First-principles data

When a sheet of MoReS4 is calculated with PBE, the lattice constant a is 3.143 Å, the length of lattice vector b is 5.562 Å, the avg. NN distance r_NN is 2.397 Å, the thickness t measured between outermost atomic centres is 3.266 Å, the min. S–1NN distance is 2.382 Å and the longest center-to-vertex distance in the S coordination polyhedron is 2.465 Å.

When tetragonal ZnPtO2 (No. 129) (biaxially strained by -2.25% in the (001) plane) is calculated with rev-vdW-DF2, the lattice constant a is 3.911 Å, the lattice parameter c is 6.300 Å, the mass density is 10.08 g/cm³, the avg. NN distance r_NN is 2.028 Å, the min. O–1NN distance is 2.010 Å and the longest center-to-vertex distance in the O coordination polyhedron is 2.082 Å.

When L12 SnPt3 (No. 221) (7.5 GPa) is calculated with r2SCAN, the lattice constant a is 3.988 Å, the mass density is 18.43 g/cm³, the avg. NN distance r_NN is 2.820 Å, the min. Sn–1NN distance is 2.820 Å, the longest center-to-vertex distance in the Sn coordination polyhedron is 2.820 Å and the (V − V_0)/V_0 is -3.044 %. In experiments on SnPt3 (L1_2, Pm-3m) at ambient pressure, a = 4 Å.

We ran r2SCAN+D3(BJ) on orthorhombic WTe2 (No. 31) (biaxially strained by -3.6% in the (001) plane) and found that its lattice constant a is 3.376 Å, its length of lattice vector b is 6.047 Å, its lattice parameter c is 14.65 Å, its mass density is 9.751 g/cm³, its avg. NN distance r_NN is 2.723 Å and its min. Te–1NN distance is 2.701 Å. In experiments on WTe2 (Pmn21), a = 3.477, b = 6.249, c = 14.018 Å (single crystal, 113 K, single-crystal X-ray diffraction, on the paper's own axes). In experiments on unstrained WTe2 (Pmn21), the density is 9.43 g/cm³.

We ran PBEsol on tetragonal MgNaAs (No. 129) and found that its lattice constant a is 4.376 Å, its lattice parameter c is 7.119 Å, its mass density is 2.978 g/cm³, its avg. NN distance r_NN is 2.775 Å, its min. Na–1NN distance is 2.960 Å and its longest center-to-vertex distance in the Na coordination polyhedron is 3.634 Å. As measured, it has a = 4.422, c = 7.138 Å (diffraction).

We ran r2SCAN+D3(BJ) on trigonal ordered Hf0.5Ti0.5S2 (No. 164) (biaxially strained by -1% in the (0001) plane) and found that its lattice constant a is 3.487 Å, its lattice parameter c is 11.58 Å, its mass density is 4.827 g/cm³, its avg. NN distance r_NN is 2.471 Å, its min. Hf–1NN distance is 2.505 Å and its longest center-to-vertex distance in the Hf coordination polyhedron is 2.505 Å.

When hexagonal MnTe (No. 194) (biaxially strained by -1.5% in the (0001) plane) is calculated with PBEsol, the lattice constant a is 3.913 Å, the mass density is 7.306 g/cm³, the avg. NN distance r_NN is 2.748 Å, the min. Te–1NN distance is 2.748 Å, the longest center-to-vertex distance in the Te coordination polyhedron is 2.748 Å and the lattice strain perpendicular to the (0001) planes is 1.118 %. When unstrained MnTe (NiAs type, P63/mmc) is measured, a = 4.12, c = 6.7 Å (composition may deviate from nominal). When unstrained MnTe (hexagonal, P63/mmc) is measured, the density is 6 g/cm³ (298 K).

We ran PBEsol on hexagonal ordered Hf0.5Zr0.5N (No. 187) (biaxially strained by -3% in the (0001) plane) and found that its lattice constant a is 3.048 Å, its lattice parameter c is 5.503 Å, its mass density is 11.17 g/cm³, its avg. NN distance r_NN is 2.226 Å, its min. Zr–1NN distance is 2.248 Å and its longest center-to-vertex distance in the Zr coordination polyhedron is 2.248 Å.

We ran PBEsol on orthorhombic ScLiSTe (No. 25) (biaxially strained by -2% in the (001) plane) and found that its lattice constant a is 4.091 Å, its length of lattice vector b is 4.868 Å, its lattice parameter c is 4.261 Å, its mass density is 4.141 g/cm³, its avg. NN distance r_NN is 2.475 Å and its min. S–1NN distance is 2.396 Å.

When cubic TiCs2Cl6 (No. 225) (3 GPa) is calculated with PBEsol, the lattice constant a is 9.679 Å, the mass density is 3.856 g/cm³, the avg. NN distance r_NN is 2.570 Å, the min. Cl–1NN distance is 2.327 Å, the longest center-to-vertex distance in the Cl coordination polyhedron is 2.327 Å and the (V − V_0)/V_0 is -13.97 %. In experiments on TiCs2Cl6 (Fm-3m) at ambient pressure, a = 10.24 Å and the density is 3.28 g/cm³ (298 K).

When Al4PAsSb2 (Cm) (+1% biaxial strain in the (100) plane) is calculated with PBEsol, the lattice constant a is 13.74 Å, the length of lattice vector b is 4.190 Å, the lattice parameter c is 7.253 Å, the mass density is 3.695 g/cm³, the avg. NN distance r_NN is 2.481 Å and the min. As–1NN distance is 2.463 Å.

We ran PBE on tetragonal Ga3MnY (No. 123) and found that its lattice constant a is 6.435 Å and its lattice parameter c is 6.504 Å.

When orthorhombic Al3GdSrO7 (No. 35) is calculated with PBE+U, the lattice constant a is 11.07 Å, the length of lattice vector b is 11.22 Å and the lattice parameter c is 5.202 Å.

We ran PBEsol on rhombohedral SnCu2SiO6 (No. 146) and found that its lattice constant a is 5.068 Å, its lattice parameter c is 13.56 Å, its mass density is 6.110 g/cm³ and its avg. NN distance r_NN is 1.877 Å.

We ran LDA on orthorhombic ordered InTe0.5S0.5 (No. 40) and found that its lattice constant a is 6.703 Å, its length of lattice vector b is 11.35 Å, its lattice parameter c is 11.21 Å, its mass density is 6.065 g/cm³ and its avg. NN distance r_NN is 2.752 Å.

When hexagonal SnMn3 (No. 194) (ferromagnetic) is calculated with PBEsol, the lattice constant a is 5.368 Å, the lattice parameter c is 4.248 Å, the mass density is 8.882 g/cm³ and the avg. NN distance r_NN is 2.496 Å.